Crystal; Symmetry; System; Theory; Remark; Result; experiment
Ta2W2Ru; I4/mmm; -; DFT-PBEsol; -; lowest optical-branch frequency at the BZ center (negative for an imaginary mode) 103.1 cm-1; -
Hf4SnS3Se7; P3m1; +1.6% uniaxial strain along [1-100], other dimensions held; HSE06+D3; -; theoretical VBM–CBM gap 1.0 eV; -
Ag2CdSiSeTe3; Aem2; Cm order with 42% unlike pairs; DFT-r2SCAN; -; "hole conductivity effective mass (directional harmonic mean) 0.302 m_0; relative energy taking the Cm atomic ordering with 50% unlike-species pairs as zero 1.037 meV atom⁻¹"; -
B2 CoFe; Pm-3m; -; DFT-r2SCAN; -; formation enthalpy -0.2 eV atom⁻¹; -
Mg3Ni3P4; P-43m; -; DFT-r2SCAN; -; formation enthalpy -0.5 eV atom⁻¹; -
Zr2Ti2Ge3; C2/m; -; DFT (LDA); -; electronic DOS in a window of about ±0.2 eV centered on the Fermi energy 0.658 states/eV per atom; -
AlBi2ClS4; C2/m; -; DFT-PBEsol; -; "hole conductivity effective mass (directional harmonic mean) 0.620 m_0; Voigt–Reuss–Hill shear modulus 16.89 GPa; Young's modulus (Voigt–Reuss–Hill average) 41.67 GPa; Poisson's ratio (Voigt–Reuss–Hill average) 0.233; polycrystalline longitudinal sound velocity 2.919 km/s"; -
AgAuIr4Y6; I4/mmm; -; DFT-HSE06; -; cell volume per atom 21 Å3/atom; -
CNTi4Zr4; C2/m; -; HSE12s; -; electronic DOS in a window of about ±0.2 eV centered on the Fermi energy 0.752 states/eV per atom; -
LaO6Sc3; Imm2; -1% (010) biaxial strain; DFT-r2SCAN; -; cell volume per atom 12 Å3/atom; -
C2H3AuClN; P21/m; -; M08-SO; -; theoretical VBM–CBM gap 6.8 eV; -
Bi4Sb2S9; Cm; -; HSE06+D3(BJ); -; theoretical direct band gap 1.075 eV; -
Ba3Ta2CrO9; P-3m1; +1% uniaxial strain along [0001]; DFT-r2SCAN; -; "electronic DOS in a window of about ±0.4 eV centered on the Fermi energy 0.147 states/eV per atom; maximum atom-resolved spin moment 2.319 Bohr magnetons; strain energy 1.086 meV atom⁻¹; tension-positive uniaxial stress 2.589 GPa"; -
CaCu6Ga2; P4/mmm; keeping the CaCu6Si2 lattice; DFT-HSE06; -; electronic DOS in a window of about ±0.2 eV centered on the Fermi energy 0.292 states/eV per atom; -
ScPd5Sb; P4/mmm; -; DFT-HSE06; -; cell volume per atom 17 Å3/atom; -
perovskite MgGeO3; Pnma; -; DFT-PBEsol; -; cell volume per atom 9 Å3/atom; MgGeO3 (C2/c): volume = 10.88 Å³/atom (293 K, diffraction)
AsPbRh2; Pmc21; -; WC; -; electronic DOS in a window of about ±0.2 eV centered on the Fermi energy 0.328 states/eV per atom; -
Pb5Sn2Te7; Immm; Immm order with 43% unlike pairs; DFT-r2SCAN; -; "density 7.518 g cm⁻³; mean nearest-neighbor separation 3.229 Å; a 4.589 Å; b-axis length 6.490 Å; unit-cell parameter c 32.13 Å"; -
Cu3SbS4; P-43m; -; DFT-r2SCAN; doubtful: the cells may differ in a second way, such as a distortion that only some of them made, so their differences needn't come from the stated change; minimum first-shell coordination distance d_min of S 2.397 Å; -
La8S3Sb2SeY2; C2/m; -; HISS; -; electronic DOS in a window of about ±0.4 eV centered on the Fermi energy 0.689 states/eV per atom; -
CaBPO5; P3121; -; DFT-r2SCAN; -; electron band mass 0.52 m_0; -
CsBe4As3; P4/mmm; -; DFT-HSE06; -; "theoretical direct band gap 1.361 eV; hole conductivity effective mass (directional harmonic mean) 0.272 m_0"; -
N2OTaY; P3221; -; DFT-PBEsol; -; "lowest optical-branch frequency at the BZ center (negative for an imaginary mode) -192.1 cm-1; average high-frequency dielectric constant 9.152; n_∞ (orientational average) 3.025"; -
Mg2PbSe2SnTe2; P3m1; (0001) in-plane biaxial strain of -3%, no out-of-plane cell relaxation; DFT-r2SCAN; -; "strong-absorption onset (α = 10 μm⁻¹) 2.345 eV; R(589 nm) 33.19 %; refractive index at 589 nm 3.715; k at 589 nm 0.103; refractive index at 193 nm 1.694; k at 193 nm 1.638"; -